{"formula": "monoclinic ordered Na0.25Li0.75VO3", "sg": "C2", "xc": "PBE+U", "cell volume per atom [Å^3/atom]": 16.9}
{"formula": "α-NiS", "sg": "P63/mmc", "case": "started as P63/mmc", "xc": "DFT (PBE)", "cell volume per atom [Å^3/atom]": 13.4, "observed": "volume = 13.71 Å³/atom (300 K, diffraction)"}
{"formula": "wurtzite InP", "sg": "P63mc", "xc": "DFT (PBE)", "cell volume per atom [Å^3/atom]": 26.7, "observed": "InP (F-43m): volume = 25.27 Å³/atom (diffraction)"}
{"formula": "trigonal PtSeTe", "sg": "P3m1", "case": "+1.2% uniaxial strain along [11-20]", "xc": "DFT (PBE)", "cell volume per atom [Å^3/atom]": 24.2}